Simulation summary

## HfMn2Ga5 (I4/mmm), spins ferromagnetic
rVV10 results
net magnetic moment μ: 0.60 μB/atom

## LaFe2Sn (No. 194)
DFT (LDA) results
net magnetic moment μ: 0.74 μB/atom

## MnGa2Se4 (I-4), spins up-down-up-down
SOGGA results
net magnetic moment μ: 0.00 μB/atom

## CsFe2P2 (No. 139), lattice parameters set to CsFe2As2 values
DFT-PBEsol results
remark: doubtful
net magnetic moment μ: 0.08 μB/atom

## Fe5Si7 (I4mm)
DFT-PBEsol results
net magnetic moment μ: 0.16 μB/atom

## Sb2CrO2S3 (No. 139), AFM, alternating (101) planes
DFT-r2SCAN results
net magnetic moment μ: 0.00 μB/atom

## MgGdPd4In2 (R-3m)
PBEsol+SOC results
net magnetic moment μ: 0.88 μB/atom

## PuGa2 (No. 191), +1.5% biaxial strain parallel to (11-20)
DFT (LDA) results
net magnetic moment μ: 1.80 μB/atom

## Ce2FeGe4 (No. 38), uniaxial strain ∥ [100]: +1%
DFT-PBEsol results
net magnetic moment μ: 0.13 μB/atom

## V2MnSn5Si (No. 5), +2.4% biaxial strain parallel to (001)
DFT-PBEsol results
remark: doubtful
net magnetic moment μ: 0.14 μB/atom

## hcp Ni (No. 194), [0001]–[1-100] shear strain: +0.75%
r²SCAN+SOC results
net magnetic moment μ: 0.70 μB/atom
experiment: unstrained Ni (fcc, Fm-3m): saturation moment per atom 0.606 μB (0 K)

## RbCrTeO6 (No. 149)
r²SCAN+SOC results
net magnetic moment μ: 0.11 μB/atom

## Zr3CrIn2C2 (P3m1)
AM05 results
net magnetic moment μ: 0.21 μB/atom

## UCu2Si2 (P4/nmm)
PBEsol+SOC results
net magnetic moment μ: 0.36 μB/atom
experiment: UCu2Si2 (I4/mmm): saturation moment per atom 0.35 μB (single crystal, 2 K, magnetisation)

## Pu2Rh2In (No. 127), uniaxial strain ∥ [100]: +0.8%
DFT-r2SCAN results
net magnetic moment μ: 1.96 μB/atom

## RbCrF3 (C2/m)
ωB97X results
net magnetic moment μ: 0.80 μB/atom